Calculated properties

DFT-PBE predicts that InGaBN3 (P3m1) has a density of 5.887 g/cm³, a mean distance to the nearest neighbour of 1.788 Å, a lattice constant a of 3.141 Å, a lattice constant c of 7.834 Å and a mean distance from the In site to its 4 nearest neighbours of 2.108 Å.
rigid-ion Morse (force field) predicts that ordered Zr0.5Ti0.5O2 (Pmn21) has a volume of 12 Å³ per atom.
DFT-PBEsol predicts that TaCoSi2 (Pmmm) has a calculated band gap of 0.0 eV.
DFT-PBEsol predicts that ordered Hf0.5Zr0.5N (C2/m) (+1.6% biaxial strain parallel to (010)) has a volume of 12 Å³ per atom.
DFT (r2SCAN) gives Rh3OsB8 (Amm2) a density of states within about 0.4 eV of the Fermi level of 0.388 states/eV per atom.
DFT-PBE gives La2NiSiO6 (P4/mmm) a density of 6.821 g/cm³, a mean distance to the nearest neighbour of 1.990 Å, a lattice constant a of 3.784 Å, a lattice constant c of 7.832 Å and a mean distance from the Ni site to its 4 nearest neighbours of 1.892 Å.
DFT (r2SCAN) predicts that HfGe3O8 (Cm) has a calculated band gap of 2.7 eV.
DFT-PBEsol predicts that AlBP2 (R3m) (remark: without LO-TO splitting) has a highest zone-center phonon of 706 cm⁻¹.
PET-OMAD-S (machine-learned potential) gives WNbO5 (Pmc21) (remark: without LO-TO splitting) a highest zone-center phonon of 926 cm⁻¹.
vdW-DF-C09 gives PSeS (C2/m) a formation energy of -0.1 eV per atom.
PBE+U gives Li2CoF5 (C2/c) a formation energy of -2.7 eV per atom.
SCAN gives VO2 (I41/amd) (remark: doubtful: it includes the strain energy of another functional's geometry) an energy relative to the C2/m structure of 51.86 meV/atom.
DFT (LDA) gives TiBiSc2O6 (R32) a largest spin moment on one atom of 0.072 μB.
DFT-PBE predicts that Cu3Ru (P-6m2) (at the lattice parameters of NiCu3) has a density of states within about 0.2 eV of the Fermi level of 0.700 states/eV per atom and a mean Fermi velocity of 4.870 10⁵ m/s.
PW91 gives rock salt ScN (+2.4% biaxial strain parallel to (001)) an energy relative to the unstrained cell of 16.18 meV/atom and a mean in-plane stress, positive in tension of 8.990 GPa.
DFT-PBEsol predicts that MgNaF3 (Pm-3m) (remark: without LO-TO splitting) has a highest zone-center phonon of 550 cm⁻¹.
MACE-MPA-0 (machine-learned potential) gives Zn2Be (Amm2) (-0.5% biaxial strain parallel to (100)) an energy relative to the unstrained cell of 0.255 meV/atom and a mean in-plane stress, positive in tension of -0.662 GPa.
r²SCAN+SOC gives WVGe2Si2 (Amm2) (remark: doubtful: it includes the strain energy of another functional's geometry) a formation energy of -0.1 eV per atom.
Tersoff (force field) gives Si2C3 (I-4m2) (+2.4% uniaxial strain along [001]) an energy relative to the unstrained cell of 7.428 meV/atom and a uniaxial stress, positive in tension of 10.38 GPa.
DFT-PBE gives CuLaOSe (P4/nmm) (+2% biaxial strain parallel to (110)) a volume of 19 Å³ per atom. Experiment gives unstrained CuLaOSe (P4/nmm) a volume of 18.19 Å³/atom (diffraction).
AM05 gives CdS (F-43m) (at the lattice parameters of CdSe) (remark: without LO-TO splitting) a highest zone-center phonon of 181 cm⁻¹. In experiments on CdS (F-43m), the highest zone-centre phonon is 246 cm⁻¹ (film, 4.1 nm, 100 K, in situ resonant Raman).
DFT-PBE gives ordered In0.25Sc0.625Al0.125N (P3m1) (at the lattice parameters of In2Ga5AlN8) a mean distance to the nearest neighbour of 1.992 Å and a mean distance from the Sc site to its 4 nearest neighbours of 2.016 Å.
DFT-PBEsol predicts that Sc4TiN4P (Cm) (-4.5% biaxial strain in the (100) plane) has a density of states within about 0.2 eV of the Fermi level of 0.206 states/eV per atom, an energy relative to the unstrained cell of 62.95 meV/atom and a mean in-plane stress, positive in tension of -19.02 GPa.
PET-OMAD-S (machine-learned potential) gives Al4Cu11Ag (P-4m2) (+1% biaxial strain parallel to (001)) an energy relative to the unstrained cell of 0.723 meV/atom and a mean in-plane stress, positive in tension of 0.890 GPa.